First-principles data

Within GGA-PBE, rhombohedral Zr₃O in No. 155 is found to have a volume of 18.0 Å³/atom. Experimentally, Zr3O (R-3c) has a volume of 17.83 Å³/atom (diffraction).
β-silicon nitride (under biaxial strain of +2% in the (10-10) plane) was studied in GGA-PBEsol, where its length of lattice vector c equals 2.969 Å, its density ρ equals 3.099 g/cm^3, its average nearest-neighbor distance equals 1.745 Å, its shortest N–X distance (X in the first shell) equals 1.737 Å, its maximum distance from N to its first-shell neighbors equals 1.765 Å and its strain along the (10-10) plane normal equals -1.488 %. When unstrained Si3N4 (β, P63/m) is measured, a = 7.604, c = 2.908 Å and the density is 3.1 g/cm³ (ceramic, hot-pressed).
trigonal LaNdO₃ in No. 156 was studied in LDA, where its total magnetic moment per atom equals 0.60 μB/atom.
Within r²SCAN, trigonal PbMg₂Se₃ in No. 164 is found to have a volume of 23.4 Å³/atom.
orthorhombic TiWSi₄ in No. 38 was studied in PET-MAD-S 1.6 (machine-learned potential), where its volume equals 13.8 Å³/atom.
Within GGA-PBE, B1 magnesium sulphide is found to have a mean high-frequency relative permittivity of 5.414, a long-wavelength index of refraction (isotropic average) of 2.327 and a birefringence Δn (ne − no) of 0.000. Experiment gives it an electronic permittivity of 5.1 (rock salt) and a refractive index of 2.271 (at 589 nm, 298 K).
monoclinic GaB₃N₃As in No. 8 (at 2 GPa) was studied in rev-vdW-DF2 (remark: doubtful: the gap is so narrow that the bands may be inverted), where its directionally averaged hole effective mass (harmonic mean) equals 0.386 m_e.
MnGeO3 in R3c (-1.2% biaxial strain in the (0001) plane) was studied in GGA-PBE, where its strain along the (0001) plane normal equals 1.036 %.
trigonal TaWSe₃Te in No. 156 was studied in rev-vdW-DF2, where its density ρ equals 8.961 g/cm^3, its average nearest-neighbor distance equals 2.610 Å, its unit cell dimension a equals 3.427 Å, its length of lattice vector c equals 13.29 Å and its ⟨dNN⟩ (W site, 6-fold coordination) equals 2.572 Å.
Within r2SCAN+rVV10, Se in Pm-3m is found to have a theoretical VBM–CBM gap of 0.00 eV. In experiments on Se (hexagonal tellurium structure), the band gap is 1.8 eV (298 K).
Within GGA-PBEsol, hexagonal YMnS₃ in No. 194 is found to have a total magnetic moment per atom of 0.80 μB/atom.
Mg5Zn2O7 in I4/mmm was studied in SevenNet-l3i5 (machine-learned potential), where its heat of formation equals -2.30 eV per atom.
Within GGA-PBE, Mn in Fm-3m is found to have a compression modulus of 282 GPa. In experiments on Mn (I-43m), the bulk modulus is 119 GPa (298 K).
Within LDA, NiAs-type chromium antimonide is found to have a total magnetic moment per atom of 1.28 μB/atom.
Within r2SCAN+rVV10, orthorhombic W₂S₃Te in No. 26 (ε_[100] = -1.2%, uniaxial) is found to have a theoretical lowest direct bandgap of 1.327 eV.
BaHCl in P63/mmc was studied in r²SCAN (remark: without LO-TO splitting), where its highest phonon wavenumber at q = 0 (without LO–TO splitting) equals 913 cm^-1.